First-principles data

Within PET-OMat-S (machine-learned potential), cubic Pu4BiN3 (space group Pm-3m) is found to have an energy of formation of -0.23 eV/atom. Within HSE06, tetragonal Zr3Ga2 (space group P4/mbm) is found to have an energy of formation of -0.61 eV/atom. monoclinic Sn2BiScSe2S3 (space group Cm) (biaxially strained by +2.4% in the (001) plane) was studied in HSE06, where its lattice constant a equals 13.25 Å, its lattice constant b equals 5.859 Å, its lattice constant c equals 9.425 Å, its density equals 4.890 g/cm³, its mean distance to the nearest neighbour equals 2.607 Å and its shortest distance from Sc to its first shell of neighbours equals 2.510 Å. Within r2SCAN+D3(BJ), rhombohedral Cd5Zn2S6Se (space group R3m) (remark: doubtful: it includes the strain energy of another functional's geometry) is found to have an energy of formation of -0.83 eV/atom. Pd4GeSi (space group P4/mmm) was studied in SCAN, where its theoretical band gap equals 0.00 eV. Within PBEsol, monoclinic ZnAuAg3 (space group Cm) (Cm ordered phase, 100% dissimilar pairs) is found to have a volume of 16.2 Å³/atom. Within rev-vdW-DF2, ZrMo3Se2Te6 (space group P3m1) is found to have an energy of formation of -0.46 eV/atom. Within rev-vdW-DF2, GaIn3N2Sb2 (space group Pm) is found to have a volume of 21.4 Å³/atom. trigonal NiRe2O8 (space group P-3) (↑↑ spin arrangement) was studied in LDA+U, where its largest spin moment on one atom equals 1.777 μB. Within GAM, tetragonal ordered Hf0.5Ti0.5Ir2Zn (space group I-4m2) (+1.6% (001) biaxial strain, out-of-plane dimension fixed) is found to have a density of states within about 0.4 eV of the Fermi level of 0.390 states/eV per atom. orthorhombic Sc2AlN3 (space group Cmc21) was studied in PET-OMAD-S (machine-learned potential), where its energy of formation equals -1.72 eV/atom. Ga2STe2 (space group Imm2) was studied in optB88-vdW, where its hole mass (harmonic mean over directions) equals 0.437 m_e. Within r2SCAN, triclinic ordered HgSnAs0.5Sb1.5 (space group P1) is found to have a volume of 33.3 Å³/atom. Zr2MoGe2 (space group P4/mbm) was studied in MACE-MPA-0 (machine-learned potential) (remark: without LO-TO splitting), where its top optical phonon equals 244 cm-1. monoclinic Ag7Zn3 (space group C2/m) was studied in PET-OMat-S (machine-learned potential), where its bulk modulus equals 85 GPa. Within PBEsol, orthorhombic VFeCoNi (space group Pmmm) (external pressure of 3 GPa) (remark: doubtful) is found to have a lattice constant a of 3.518 Å, a lattice constant b of 3.448 Å, a lattice constant c of 3.500 Å, a density of 8.776 g/cm³, a mean distance to the nearest neighbour of 2.457 Å and a mean distance from the V site to its 12 nearest neighbours of 2.467 Å. Within LAK, Cu3Au-type TiPt3 is found to have a volume of 15.6 Å³/atom. Experimentally, it has a volume of 14.80 Å³/atom (diffraction). Within PET-OMat-S (machine-learned potential), ZrTa5Si4 (space group P4/m) (remark: without LO-TO splitting) is found to have a top optical phonon of 448 cm-1. Ti2Si2MoC5 (space group P3m1) was studied in PBEsol, where its energy of formation equals 0.09 eV/atom. Within r2SCAN, monoclinic ordered Sc0.25Ga0.5Al0.25N (space group Pm) (+4.5% shear, axes [100] and [010]) is found to have an energy relative to the unstrained cell of 6.134 meV/atom and a shear stress of 3.658 GPa. hexagonal LuCoPb (space group P63/mmc) was studied in PET-OMat-S (machine-learned potential) (remark: without LO-TO splitting), where its top optical phonon equals 175 cm-1. Zr8SiC3 (space group R-3m) was studied in r2SCAN+rVV10, where its energy of formation equals -0.61 eV/atom. triclinic ordered ZnSiP0.5SbAs0.5 (space group P1) (P1 ordered phase, 67% dissimilar pairs) was studied in HSE06, where its lattice constant a equals 5.809 Å, its lattice constant b equals 5.787 Å, its lattice constant c equals 7.027 Å, its density equals 4.714 g/cm³ and its mean distance to the nearest neighbour equals 2.389 Å. Within PBEsol, cubic Ba6SnO8 (space group Fm-3m) is found to have a lowest optical phonon at the zone centre (negative if imaginary) of 25.83 cm⁻¹, a mean electronic relative permittivity of 3.963, a long-wavelength refractive index (mean over directions) of 1.991 and a birefringence (extraordinary less ordinary index) of 0.000. monoclinic CH7N7O4 (space group Pc) (biaxially strained by +1.2% in the (001) plane) was studied in HSE06+D3(BJ), where its theoretical smallest direct gap equals 3.902 eV. rhombohedral ordered PbSe0.8Te0.2 (space group R3m) was studied in GW (G0W0@r2SCAN), where its theoretical band gap equals 1.53 eV. Within MACE-MPA-0 (machine-learned potential), CaPt2GaSi (space group P4/nmm) is found to have a lowest optical phonon at the zone centre (negative if imaginary) of 44.78 cm⁻¹. Within HSE06, monoclinic NaSbO2 (space group C2/c) (remark: doubtful: it relaxed to a cell whose proportions differ from the given one's by over 8%) is found to have a volume of 16.0 Å³/atom. Within r2SCAN+rVV10, monoclinic C6Br6 (space group P21/c) is found to have a theoretical smallest direct gap of 2.634 eV. triclinic C10H12Br2CuN4O2 (space group P-1) (external pressure of 4 GPa) was studied in r2SCAN+D3(BJ) (remark: doubtful: two programs disagree under rVV10), where its lattice constant a equals 3.574 Å, its shortest distance from Cu to its first shell of neighbours equals 1.995 Å and its longest distance from Cu to its first shell of neighbours equals 1.995 Å. Experimentally, C10H12Br2CuN4O2 (P-1) has a = 3.926, b = 7.471, c = 11.568 Å (single crystal, 123 K, single-crystal X-ray diffraction, on the paper's own axes). Within rSCAN, MgLa3Ru (space group Pm-3m) (on the lattice of MgLa3Fe) is found to have a density of states within about 0.2 eV of the Fermi level of 0.947 states/eV per atom. K2SrZn2Se3S (space group P1) (P1 order with 41% unlike pairs) was studied in r2SCAN, where its energy of formation equals -1.39 eV/atom.